Calculated properties

DFT (r2SCAN) predicts that A15 Mo3Ga has an average volume per atom of 15 Å3/atom. Experiment gives Mo3Ga (Pm-3n) a volume of 15.06 Å³/atom (30 K, diffraction).
an optimally tuned hybrid with spin-orbit coupling predicts that orthorhombic cesium copper iodide (CsCu2I3) in Cmcm (using the r2SCAN-rVV10 relaxed structure) has a calculated direct gap Eg^dir of 4.47 eV.
G0W0@PBE gives monoclinic titanium trisulfide (TiS3) in P2_1/m (using the r2SCAN-rVV10 relaxed structure) a calculated energy band gap of 1.0 eV. Experimentally, it has a band gap of 1.3 eV.
optB86b-vdW gives scandium aluminate perovskite in Pnma a calculated energy band gap of 4.6 eV.